Compound & Symmetry & Case & lab value & Method & Remark & Result \\
\hline
Sc2InTe2S2 & C2/m & - & - & DFT-PBEsol & - & atomic volume 25.9 Å3/atom \\
Cu$_{2}$Sn$_{3}$Al & Fmm2 & -2.4% uniaxial strain along [010] & - & DFT-r2SCAN & - & atomic volume 18.9 Å3/atom \\
SnMgCuAgTe$_{4}$ & I$\bar{4}$ & +1% uniaxial strain along [001] & - & B3PW91 & - & theoretical band gap 1.11 eV \\
HfBi$_{2}$CdO$_{6}$ & R3 & on the lattice of MgBi2HfO6 & - & r²SCAN+D3(BJ)-ATM & - & theoretical minimum vertical band gap 3.551 eV \\
Sc$_{4}$BS$_{3}$ & Cmmm & - & - & DFT-PBEsol & - & room-temperature resistivity 18.9 μΩ cm \\
VRb$_{2}$Cl$_{3}$F & Immm & +1.6% uniaxial strain along [001] & - & PBEsol+U & not the ground state & total magnetic moment per atom 0.43 μB per atom \\
RbLi2Sb & Fm-3m & - & - & AK13 & - & directionally averaged hole effective mass (harmonic mean) 0.408 m0 \\
SnNi & P6$_{3}$/mmc & - & - & HSEsol & without LO-TO splitting & maximum zone-center phonon frequency (no LO-TO splitting) 275 cm^-1 \\
TaMo3 & Fm-3m & - & - & DFT-PBEsol & - & atomic volume 15.8 Å3/atom \\
silver aluminum sulfide (AgAlS$_{2}$) & P3m1 & +1% biaxial strain in the (10-10) plane, other dimensions held & - & PET-OMAD-S (machine-learned potential) & - & lowest zone-center optical phonon frequency (negative if imaginary) 39.74 cm^-1 \\
chalcopyrite silver aluminum selenide & - & +1% uniaxial strain along [001] & unstrained AgAlSe2 (I-42d): band gap = 2.7 eV (powder, diffuse reflectance) & DFT-HSE06 & - & theoretical minimum vertical band gap 2.318 eV; strain energy per atom 0.226 meV per atom; uniaxial tensile stress (negative in compression) 0.314 GPa \\
PtPb$_{3}$S$_{7}$Te & R3m & - & - & DFT-r2SCAN & without LO-TO splitting & maximum zone-center phonon frequency (no LO-TO splitting) 334 cm^-1 \\
SnSrSe$_{2}$ & R$\bar{3}$m & - & - & DFT-PBEsol & - & formation energy from the elements -1.21 eV/atom \\
TaFe4Pd & F-43m & - & - & DFT-PBEsol & - & elastic stiffness constant C$_{44}$ 136.4 GPa; largest local spin magnetic moment μ$_{spin}$ 1.679 μ_B; ν$_{VRH}$ 0.278; longitudinal sound velocity v$_{l}$ (polycrystalline) 5.806 km/s; isotropic aggregate V$_{S}$ 3.219 km/s; elastic Debye temperature θ$_{D}$ 463.3 K \\
PbNi$_{2}$Sc & Fm$\bar{3}$m & - & - & RPA@PBEsol & doubtful: it includes the strain energy of another functional's geometry & formation energy from the elements -0.34 eV/atom \\
Cs2Li2ThO4 & C2/m & on the lattice of Rb2Li2ThO4 & - & DFT-r2SCAN & - & ε$_{s}$ 11.4 \\
WZnSrBaO$_{6}$ & F$\bar{4}$3m & - & - & DFT-HSE06 & - & atomic volume 13.0 Å3/atom \\
Al$_{2}$GaSb$_{3}$ & C222$_{1}$ & - & - & DFT-PBEsol & - & Hill shear modulus 29.54 GPa; Young's modulus (Voigt–Reuss–Hill average) 74.77 GPa; ν$_{VRH}$ 0.266; Vickers hardness predicted by an empirical model 4.460 GPa; longitudinal sound velocity v$_{l}$ (polycrystalline) 4.462 km/s \\
SiGe & R$\bar{3}$m & - & - & mBJ & - & theoretical minimum vertical band gap 1.292 eV \\
ZnSiN2 & R-3m & - & - & DFT-PBEsol & - & electron effective mass m* 0.43 m0 \\
SiSn & Amm2 & - & - & DFT (LDA) & - & average DOS within approximately ±0.2 eV of the Fermi level 0.063 states/eV per atom \\
Li3LuSc2Te6 & P-31m & - & - & DFT-r2SCAN & - & ε$_{s}$ 20.1 \\
Ni$_{3}$Cu & Fmmm & - & - & PBEsol+SOC & - & total magnetic moment per atom 0.36 μB per atom \\
In$_{4}$SeS$_{3}$ & Cm & +1% biaxial strain in the (100) plane, other dimensions held & - & HSE06+D3(BJ) & - & lowest zone-center optical phonon frequency (negative if imaginary) 46.77 cm^-1 \\